DFT results

1. Sc6 Se2 Zn1 (P-62m, hexagonal): r²SCAN mean atomic volume 20.3 Å^3/atom
2. ordered Sn0.0625Ge0.125Si0.8125 (P-42m, tetragonal): SG4 mean atomic volume 20.9 Å^3/atom
3. Al2 Ga2 N1 P3 (P3m1, trigonal): GFN1-xTB (tight binding) mean atomic volume 19.7 Å^3/atom
4. LaInZnTe3 (Cmcm): HSE06 mean atomic volume 34.7 Å^3/atom
5. ZrVMo2N4 (P2/m), P2/m order with 44% unlike pairs: PBEsol mean atomic volume 10.0 Å^3/atom
6. Au2 Ba1 Mg2 (I4/mmm, tetragonal), +0.75% uniaxial strain along [001]: PET-OMAD-S (machine-learned potential) mean atomic volume 24.5 Å^3/atom
7. Hf4 Mo1 N4 V1 (Cm, monoclinic): r²SCAN mean atomic volume 12.7 Å^3/atom
8. Ar (Fm-3m, cubic), at 2 GPa: r²SCAN+D3(BJ) mean atomic volume 28.8 Å^3/atom
9. ordered SrHf0.5Ti0.5O3 (P4/mmm, tetragonal), at 5 GPa: WC mean atomic volume 12.5 Å^3/atom
10. S3 Sr1 (P-421m, tetragonal): MACE-MPA-0 (machine-learned potential) mean atomic volume 23.7 Å^3/atom
11. As2 Bi1 In4 Sb1 (P-4m2, tetragonal): PBEsol mean atomic volume 32.1 Å^3/atom
12. ordered Ga0.2In0.8P0.4As0.6 (R3m, rhombohedral): PET-OMat-S (machine-learned potential) mean atomic volume 27.2 Å^3/atom
13. Be1 Cd4 S5 (R3m, rhombohedral): r²SCAN mean atomic volume 23.2 Å^3/atom
14. V (Fm-3m): EAM (force field) mean atomic volume 15.4 Å^3/atom [experimental value: V (Im-3m): volume = 13.83 Å³/atom (298 K, diffraction)]
15. Ba2Ga3Al4Ge (P-4m2), +4.5% biaxial strain in the (001) plane: r²SCAN+SOC mean atomic volume 24.1 Å^3/atom
16. Ag2 Bi1 Sn1 Te4 (P2/m, monoclinic): r²SCAN mean atomic volume 28.7 Å^3/atom
17. Al5 Mo1 (R32, rhombohedral): PBEsol mean atomic volume 15.2 Å^3/atom [experimental value: Al5 Mo1 (R-3c): volume = 15.47 Å³/atom (diffraction)]
18. LiBa2AgAs2 (P-6m2): PET-OMAD-S (machine-learned potential) mean atomic volume 26.6 Å^3/atom
19. Co5 Ir3 (Pmm2, orthorhombic): MACE-MPA-0 (machine-learned potential) mean atomic volume 12.4 Å^3/atom
20. Zn2SiO4-V (Imma, orthorhombic): PBEsol mean atomic volume 9.9 Å^3/atom [experimental value: volume = 9.90 Å³/atom (diffraction)]
21. Ba1 N1 Pt1 (P42/mmc, tetragonal): LAK mean atomic volume 21.9 Å^3/atom
22. ordered In0.625Ga0.375N (C222, orthorhombic): r²SCAN mean atomic volume 11.5 Å^3/atom
23. LaGe4C4 (P-6m2): PET-OMAD-S (machine-learned potential) mean atomic volume 19.5 Å^3/atom
24. Ba5 Cd5 Zn1 (Amm2, orthorhombic), +1% biaxial strain in the (001) plane: PBEsol mean atomic volume 33.7 Å^3/atom